At the PET-MAD-S 1.6 (machine-learned potential) level, trigonal Ga3Te2S in P-3m1, No. 164 (P-3m1 configuration, 17% heteroatomic pairs) shows a formation energy of -0.27 eV/atom.

At the PET-MAD-S 1.6 (machine-learned potential) level, tetragonal BaPd2CSe in P4mm, No. 99 shows a formation energy of -0.27 eV/atom.

According to optB88-vdW, trigonal TiSi5C6 in P3m1, No. 156 (remark: doubtful: it includes the strain energy of another functional's geometry) has a formation energy of -0.29 eV/atom.

According to DFT-LDA, post-perovskite CaPtO3 has a formation energy of -2.09 eV/atom.

According to MACE-MPA-0+D3(BJ) (machine-learned potential), monoclinic In3SbP2 in Cc, No. 9 has a formation energy of -0.12 eV/atom.

According to r2SCAN meta-GGA, monoclinic PtCo3Sn2Si2 in Pm, No. 6 has a formation energy of -0.11 eV/atom.

According to PBE+U, monoclinic Na2Li3NiF8 in C2/m, No. 12 has a formation energy of -2.77 eV/atom.

According to SCAN, rhombohedral ordered In0.75Ga0.25H3 in R-3m, No. 166 (remark: doubtful: it includes the strain energy of another functional's geometry) has a formation energy of 0.28 eV/atom.

At the r2SCAN+D3(BJ) level, hexagonal TaReS2Te2 in P-6m2, No. 187 (remark: doubtful: it includes the strain energy of another functional's geometry) shows a formation energy of -0.30 eV/atom.

At the r2SCAN meta-GGA level, orthorhombic K2Au2I3Br3 in Fmm2, No. 42 (remark: doubtful: it includes the strain energy of another functional's geometry) shows a formation energy of -0.96 eV/atom.

According to DFT-LDA, tr6-calcium disilicide has a formation energy of -0.46 eV/atom. When CaSi2 (R-3m) is measured, the formation enthalpy is -113.4 kJ/mol (6-layer polytype, powder, 298 K, Knudsen effusion mass spectrometry and microbalance).

At the DFT (PBEsol) level, tetragonal Sr2ZrTiO6 in P4/mmm, No. 123 shows a formation energy of -3.27 eV/atom.

At the PET-OMAD-S (machine-learned potential) level, monoclinic ScBN2 in Cm, No. 8 (remark: doubtful: it includes the strain energy of another functional's geometry) shows a formation energy of -1.24 eV/atom.

At the r2SCAN meta-GGA level, tetragonal TaW6 in I4/mmm, No. 139 (remark: doubtful: it includes the strain energy of another functional's geometry) shows a formation energy of -0.05 eV/atom.

According to BLYP, LaBi2Pb in P4/mmm has a formation energy of -0.44 eV/atom.

According to MACE-MPA-0 (machine-learned potential), rhombohedral InGaPSb in R3m, No. 160 has a formation energy of -0.21 eV/atom.

According to DFT (PBE), orthorhombic GeSi2O6 in C222, No. 21 (remark: doubtful: it includes the strain energy of another functional's geometry) has a formation energy of -2.35 eV/atom.

At the MACE-MPA-0 (machine-learned potential) level, monoclinic caesium hydrogen sulphate (CsHSO4) in P2_1/c, No. 14 shows a formation energy of -1.74 eV/atom. In the lab, it shows a formation enthalpy of -1158.1 kJ/mol (298 K).

According to MACE-MPA-0 (machine-learned potential), cubic Ba2LuSbO6 in Fm-3m, No. 225 has a formation energy of -2.87 eV/atom.

According to DFT (PBE), orthorhombic Nb8Cr2Sn3Si3 in Fmm2, No. 42 has a formation energy of -0.27 eV/atom.

At the DFT (PBEsol) level, trigonal MgHgZnS3 in P3m1, No. 156 shows a formation energy of -0.77 eV/atom.

According to DFT (PBE), VBGe2 in R3m (remark: doubtful: it includes the strain energy of another functional's geometry) has a formation energy of 0.22 eV/atom.

At the DFT (PBE) level, trigonal Mg2CdZnO4 in P3m1, No. 156 (P3m1 configuration, 10% heteroatomic pairs) shows a formation energy of -1.91 eV/atom.

According to r2SCAN meta-GGA, orthorhombic Pd5NiGe3 in Amm2, No. 38 has a formation energy of -0.49 eV/atom.

According to r2SCAN meta-GGA, tetragonal Ba2MnHgS4 in P4/mmm, No. 123 (remark: doubtful: it includes the strain energy of another functional's geometry) has a formation energy of -1.49 eV/atom.

According to r2SCAN meta-GGA, monoclinic ordered MnGa0.6Al0.4 in C2/m, No. 12 (remark: doubtful: it includes the strain energy of another functional's geometry) has a formation energy of -0.26 eV/atom.

At the DFT (PBE) level, Ag2TaNbO6 in R-3 (remark: doubtful: it includes the strain energy of another functional's geometry) shows a formation energy of -1.93 eV/atom.

At the DFT (PBEsol) level, tetragonal Cs3ZnBr5 in I4/mcm, No. 140 shows a formation energy of -1.68 eV/atom.

At the DFT (PBE) level, monoclinic LaY2LuO6 in Cm, No. 8 shows a formation energy of -3.52 eV/atom.

At the r2SCAN meta-GGA level, monoclinic ordered Hf0.8Zr0.2O2 in C2/m, No. 12 (remark: doubtful: it includes the strain energy of another functional's geometry) shows a formation energy of -3.82 eV/atom.

According to PET-OMat-S (machine-learned potential), W5MoN6 in P-6m2 has a formation energy of -0.25 eV/atom.

According to r2SCAN meta-GGA, monoclinic In8N7As in Cm, No. 8 has a formation energy of -0.03 eV/atom.